First-principles data

As measured, Ir (fcc, Fm-3m) has a work function of 5.27 eV.
Q: What does r2SCAN+rVV10 on rescaled PBEsol geometries give for the (501) surface of Ir (Fm-3m) (unreconstructed, vicinal to (100)) (remark: not checked against measurements)?
A: The work function is 5.43 eV.

Q: What does RPBE give for Mo(110) with a top layer of composition Mo0.75Cr0.25 (remark: the added element's arrangement is assumed)?
A: The work function is 4.37 eV.

Task: estimate the RPBE result for Rh(111) under 1.5% of biaxial tension.
Answer: work function 4.92 eV

Q: What does GGA-PBEsol give for Au(100) single-crystal surface?
A: The work function is 5.16 eV.

Experiment gives CoSi (P213) a work function of 4.87 eV (polycrystal).
Task: estimate the rev-vdW-DF2 result for cubic CoSi(210) (P213) (outer planes as cut: CoSi/Co/Si/CoSi at depths of 0.0/0.2/0.3/0.4 Å) (remark: not checked against measurements).
Answer: work function 5.04 eV

Q: What does RPBE give for Al(111) with a top layer of composition Al0.75Si0.25 (remark: the added element's arrangement is assumed)?
A: The work function is 3.98 eV.

Experiment gives NbSi2 (P6222) a work function of 4.18 eV (298 K).
Q: What does rev-vdW-DF2 give for hexagonal NbSi2(10-10) (P6422) (outer planes as cut: Nb2/Si/Si2/Nb at depths of 0.0/0.8/1.4/2.1 Å) (remark: not checked against measurements)?
A: The work function is 3.90 eV.

Q: What does RPBE give for Ta(110) with a top layer of composition Ta0.75Co0.25 (remark: the slab's magnetism may be an artefact; the added element's arrangement is assumed)?
A: The work function is 4.25 eV.

Q: What does GGA-PBEsol give for an epitaxial Ru monolayer with the in-plane lattice constant of its Cu(111) substrate (remark: the added element's arrangement is assumed)?
A: The work function is 5.60 eV.

Measurements on IrSi (Pnma) find a work function of 5.08 eV (photoemission in UHV).
Q: What does RPBE//rev-vdW-DF2 give for orthorhombic IrSi(101) (Pnma) (outer planes as cut: Si/Si/Ir2/Ir at depths of 0.0/0.5/0.7/2.4 Å, axes: 5.6 × 3.3 × 6.3 Å) (remark: not checked against measurements)?
A: The work function is 4.95 eV.

Q: What does LDA on rescaled PBEsol geometries give for NiSi2(112) (fluorite-type, no reconstruction, stepped surface with (111) terraces ending in a full Si-Ni-Si layer, edge termination ranked third in stability by PBEsol at the midpoint of the chemical potential range, minimum coordination number 4 (on Ni), Si-deficient by 1 atom per period with respect to the crystal and its terraces) (remark: not checked against measurements)?
A: The work function is 4.69 eV.

Q: What does RPBE give for TiN(111), with a full layer of O in the places of the next N (remark: an idealized termination)?
A: The work function is 5.61 eV.

In experiments on Si2V (P6422), the work function is 4.63 eV (photoemission in ultrahigh vacuum).
Q: What does rev-vdW-DF2 give for hexagonal Si2V(10-13) (P6222) (outer planes as cut: V/Si2/Si/V2 at depths of 0.0/0.3/0.6/0.9 Å) (remark: not checked against measurements)?
A: The work function is 4.61 eV.

Task: estimate the GGA-PBEsol result for W(110) with Zr in a quarter of its top layer (remark: the added element's arrangement is assumed).
Answer: work function 4.48 eV

Task: estimate the rev-vdW-DF2 result for tetragonal Al2Cu(111) (I4/mcm) (outer planes as cut: Cu2/Al/Al2/Al at depths of 0.0/0.2/0.8/1.4 Å, axes: 6.0 × 6.0 × 4.9 Å) (remark: not checked against measurements).
Answer: work function 4.52 eV

Q: What does RPBE//rev-vdW-DF2 give for tetragonal Al3V(110) (I4/mmm) (outer planes as cut: AlV/Al2/AlV/Al2 at depths of 0.0/1.3/2.7/4.0 Å, axes: 3.8 × 3.8 × 8.3 Å) (remark: not checked against measurements)?
A: The work function is 4.26 eV.

Q: What does r2SCAN+rVV10//rev-vdW-DF2 give for cubic Mo3Si(110) (Pm-3n) (outer planes as cut: Si2/Mo2/Mo2/Mo2 at depths of 0.0/0.9/1.7/2.6 Å) (remark: not checked against measurements)?
A: The work function is 4.68 eV.

Experiment gives WSi2 (I4/mmm) a work function of 4.7 eV (300 K).
Q: What does RPBE//rev-vdW-DF2 give for the (001) surface of WSi2 (I4/mmm) (outer planes as cut: Si/W/Si/Si at depths of 0.0/1.3/2.6/3.9 Å, axes: 3.2 × 3.2 × 7.9 Å) (remark: not checked against measurements)?
A: The work function is 4.45 eV.

Experiment gives Ru (hcp, P63/mmc) a work function of 4.52 eV (photoelectric).
Q: What does LDA on rescaled PBEsol geometries give for hexagonal Ru(30-34) (P63/mmc) (vicinal surface without reconstruction, (10-11) terraces ending in two closely spaced planes, edge termination ranked second in stability by PBEsol, whose most undercoordinated atom is 7-coordinate Ru) (remark: not checked against measurements)?
A: The work function is 5.13 eV.

Task: estimate the LDA on rescaled PBEsol geometries result for cubic AlRu(301) (Pm-3m) (unreconstructed, vicinal to Al-ended (100), lowest-energy edge termination in PBEsol at midway chemical potentials, whose least coordinated atom is Al with 6 neighbours, with 0.5 more Al atoms per period than the crystal and its terraces would have) (remark: not checked against measurements).
Answer: work function 3.92 eV

Measurements on the (111) surface of Ag (Fm-3m) find a work function of 4.6 eV (single crystal, (111) face, UPS secondary electron cutoff).
Task: estimate the RPBE on rescaled PBEsol geometries result for the (111) surface of Ag (Fm-3m) (unreconstructed) (remark: not checked against measurements).
Answer: work function 4.18 eV

Experimentally, Ni2Si (Pnma) has a work function of 4.9 eV.
Task: estimate the optB88-vdW//rev-vdW-DF2 result for orthorhombic Ni2Si(111) (Pnma) (outer planes as cut: Ni/Ni/Si/Si at depths of 0.0/0.2/0.7/0.9 Å, axes: 5.0 × 3.7 × 7.0 Å) (remark: not checked against measurements).
Answer: work function 4.93 eV

In the lab, PtSi (Pnma) shows a work function of 5.4 eV (300 K).
Task: estimate the r2SCAN+rVV10//rev-vdW-DF2 result for orthorhombic PtSi(100) (Pnma) (outer planes as cut: Pt/Pt/Si/Si at depths of 0.0/0.1/1.0/1.9 Å, axes: 5.7 × 3.6 × 6.0 Å) (remark: not checked against measurements).
Answer: work function 5.32 eV

Task: estimate the optB88-vdW//rev-vdW-DF2 result for trigonal Al3Ni2(10-12) (P-3m1) (outer planes as cut: AlNi/Al/AlNi/AlNi at depths of 0.0/0.7/1.5/2.0 Å, axes: 4.0 × 4.0 × 4.9 Å) (remark: not checked against measurements).
Answer: work function 3.87 eV